Simulation summary

## SnBrF [P4/nmm]
rev-vdW-DF2 results
volume: 22 Å³ per atom

## Hf-V-Al compound Hf₂VAl₃ [R3̄m]
DFT-r2SCAN results
volume: 17 Å³ per atom

## MnP-type NiSi [Pnma]
revTPSS results
volume: 12 Å³ per atom
observed: volume 12.09 Å³/atom (diffraction)

## TlRe₆Se₈Cl₃ [P1̄]
r2SCAN+rVV10 results
volume: 23 Å³ per atom

## MgGeTeO₆ [P321]
DFT-r2SCAN results
volume: 10 Å³ per atom

## Nd2ZnPtO6 [P21/c]
DFT-HSE06 results
volume: 12 Å³ per atom

## Nd2InTe [Cmcm]
r2SCAN+rVV10 results
volume: 31 Å³ per atom

## Li3Ni4SbO8 [C2/m]
r2SCAN+U results
volume: 9 Å³ per atom

## Ag₂CdGeTe₂S₂ [C2]
DFT-HSE06 results
volume: 27 Å³ per atom

## magnesium zinc oxide MgZnO₂ [I4₁/amd]
DFT-r2SCAN results
volume: 10 Å³ per atom

## Sc-Ni compound Sc₃Ni [Pnma]
DFT-r2SCAN results
volume: 21 Å³ per atom

## Ba₃SrCa₂W₂O₁₂ [P1]
DFT-r2SCAN results
volume: 15 Å³ per atom